First-principles data

| Compound | Space group | Case | Theory | Calculated band gap [eV] | experiment |
|---|---|---|---|---|---|
| ordered Mo0.5W0.5S2 | P-3m1 | - | rVV10 | 0.74 | Mo0.5W0.5S2 (alloy, P63/mmc): band gap 1.4 eV (photoluminescence at ambient conditions) |
| HfSnS4 | Pmmn | - | HSE06@PBE | 1.73 | - |
| CdZnSSe | Pmm2 | at 0.5 gigapascals | HSE06@PBE | 1.96 | Cd0.5Zn0.5S0.5Se0.5 (wurtzite, P63mc): band gap 2.43 eV (film, 300 K, optical transmission) |
| ordered Ge2.5Si0.5N4 | Pm | biaxial ε∥ = -3.6%, (001) plane | DFT-r2SCAN | 3.19 | - |
| Ba2OTe | R-3m | - | HSE06@PBE | 1.77 | Ba2OTe (P4/nmm): band gap 2.93 eV (single crystal, optical absorption edge) |
| YGaAlN3 | Imm2 | - | HSE06@PBE | 2.41 | - |
| HfSn3S4Se4 | - | sheet | DFT-PBE | 0.29 | - |
| 2H-WTe2 | P63/mmc | +1.6% biaxial strain in the (0001) plane | HSE06@PBE | 1.13 | WTe2 (1T'): band gap 0.06 eV (monolayer, film, epitaxial, approximate, spin-orbit gap, STS and ARPES) |
| WMoSe2Te2 | P3m1 | biaxial ε∥ = -1%, (0001) plane | GW (G0W0 from PBE) | 0.99 | - |
| Co3NiSi8 | Cmmm | biaxial ε∥ = +2%, (010) plane | DFT-PBE | 0.00 | - |
| Li2CdZnF6 | R3 | +2.4% uniaxial strain along [11-20] | HSE06@PBE | 6.25 | - |
| ordered Sn0.5Ge0.5O2 | Cmmm | - | DFT-HSE06 | 2.93 | - |
| TiMoAl2 | P4/mmm | - | r2SCAN+rVV10 | 0.00 | - |
| Cd2ZnS2Se | Cm | - | DFT-PBEsol | 0.95 | - |
| Cu | Fd-3m | - | PBE+rVV10L | 0.00 | Cu (phase not stated): band gap 0 eV (a metal, no gap) |
| defect chalcopyrite HgAl2S4 | - | at 2 gigapascals | DFT-PBE | 2.41 | - |